Formula & Space group & Case & lab value & Method & Remark & Result \\
\hline
Ga₂SeS & #156 & +3% uniaxial strain along [1-100] & - & PBE+D3(BJ) & - & hole effective mass (harmonic mean over directions) 0.270 mₑ; ΔE vs. the undeformed cell 5.481 meV/atom; uniaxial stress (+ tensile, − compressive) 2.631 GPa \\
CsCl-type CuSc & - & - & - & LDA & - & bulk modulus B0 106 GPa \\
Rb2Se3 & Cmc21 & - & volume 34.02 Å³/atom (diffraction) & SevenNet-l3i5 (machine-learned potential) & - & mean atomic volume 36.0 Å³ per atom \\
cubic PbCsBr₃ & #221 & - & - & PBEsol & - & CBM effective mass 0.19 mₑ \\
ZnMg₃O₄ & #221 & - & - & PBEsol & - & total (electronic + ionic) dielectric constant 12.7 \\
SnSe & - & sheet, on the lattice of GeSe & - & MS2 & - & E_vac − E_CBM 3.18 eV \\
NiO & #166 & - & band gap 3.5 eV (4 K, optical reflectivity) & r2SCAN & - & theoretical band gap 2.31 eV \\
Al₂BiLaO₆ & #125 & - & - & r2SCAN & - & CBM effective mass 0.59 mₑ \\
BiNa & #123 & at 0.5 GPa & - & PBEsol & - & lowest optical-branch frequency at the BZ center (negative for an imaginary mode) 106.6 cm-1 \\
rhombohedral TiBaO₃ & - & - & - & WC & doubtful: the result may have an error that comes from the set-up or the analysis & hole effective mass (harmonic mean over directions) 1.152 mₑ \\
NbHf₂O₆ & #164 & -3.6% uniaxial strain along [0001], other dimensions held & - & PBEsol & doubtful: the average over energy may be far from the value at the Fermi level itself, and can even change the other way & electronic DOS in a window of about ±0.2 eV centered on the Fermi energy 0.699 states/eV per atom \\
SnNi₂Sc₂Te & #160 & - & - & mBJ & doubtful: the gap is so narrow that the bands may be inverted & hole effective mass (harmonic mean over directions) 0.426 mₑ \\